{"compound": "BaAu2P2", "space_group": "P21/m", "method": "PBEsol", "heat of formation [eV/atom]": -0.56}
{"compound": "tetragonal AcSBr", "space_group": "P4/nmm", "system": "-2.4% uniaxial strain along [001]", "method": "r2SCANh", "calculated direct band gap [eV]": 4.432, "ΔE vs. the undeformed cell [meV atom⁻¹]": 4.809, "applied uniaxial stress (σ > 0 for tension) [GPa]": -1.955}
{"compound": "cubic PdFr2H6", "space_group": "Fm-3m", "method": "PBEsol", "hole conductivity effective mass (directional harmonic mean) [mₑ]": 1.500, "Voigt–Reuss–Hill shear modulus [GPa]": 5.11, "polycrystalline Young's modulus (Hill) [GPa]": 13.58, "c11 [GPa]": 20.00, "c12 [GPa]": 9.62}
{"compound": "TaW2MoN4", "space_group": "Amm2", "method": "PBEsol", "remark": "without LO-TO splitting", "maximum zone-center phonon frequency (no LO-TO splitting) [1/cm]": 622}
{"compound": "rhombohedral Ge3Si6C", "space_group": "R3m", "method": "BEEF-vdW", "remark": "doubtful: it includes the strain energy of another functional's geometry", "heat of formation [eV/atom]": 0.24}
{"compound": "cubic Si3Sb4", "space_group": "Fd-3m", "method": "PBEsol+D3(BJ)", "heat of formation [eV/atom]": 0.35}
{"compound": "tetragonal PdPtFe2", "space_group": "P4/mmm", "system": "+2.4% biaxial strain in the (001) plane, other dimensions held", "method": "EAM (force field)", "lowest optical phonon frequency at Γ (imaginary shown as negative) [1/cm]": 108.3}
{"compound": "CrB-type calcium monosilicide", "experimental value": "volume = 24.22 Å³/atom (diffraction)", "method": "LDA", "average volume per atom [Å³ per atom]": 22.4}
{"compound": "Nb3Ge5As", "space_group": "C2", "method": "r2SCAN+SOC", "heat of formation [eV/atom]": -0.33}
{"compound": "ZrS3", "space_group": "P21/m", "system": "+2.25% uniaxial strain along [100]", "method": "rev-vdW-DF2", "lowest optical phonon frequency at Γ (imaginary shown as negative) [1/cm]": 77.71}
{"compound": "GdTaO4", "space_group": "P2/c", "system": "+4.5% shear strain between [010] and [100]", "method": "PET-OMat-S (machine-learned potential)", "remark": "without LO-TO splitting", "maximum zone-center phonon frequency (no LO-TO splitting) [1/cm]": 782}
{"compound": "InAlBi2", "space_group": "P-4m2", "system": "on the lattice of InAlSb2", "method": "HISS+SOC", "remark": "doubtful: the gap is so narrow that the bands may be crossed or inverted", "calculated direct band gap [eV]": 0.098}
{"compound": "tetragonal Ga3NiSr", "space_group": "I4mm", "method": "HSE06", "remark": "without LO-TO splitting", "maximum zone-center phonon frequency (no LO-TO splitting) [1/cm]": 211}
{"compound": "RuSF", "space_group": "P3m1", "method": "r2SCAN+rVV10", "unit cell dimension a [angstrom]": 3.391, "cell parameter along the c axis [angstrom]": 4.573, "mass density [g cm⁻³]": 5.546, "average nearest-neighbor distance [angstrom]": 2.233}
{"compound": "hexagonal SnNi3La2", "space_group": "P-6m2", "method": "PBEsol", "K0 [GPa]": 86}
{"compound": "orthorhombic Ga2AlN3", "space_group": "Imm2", "method": "PBEsol", "Voigt–Reuss–Hill shear modulus [GPa]": 110.5, "polycrystalline Young's modulus (Hill) [GPa]": 278.5, "Poisson's ratio (Voigt–Reuss–Hill average)": 0.260, "empirically estimated Vickers hardness [GPa]": 16.69, "speed of sound (longitudinal, polycrystalline) [km s⁻¹]": 8.079}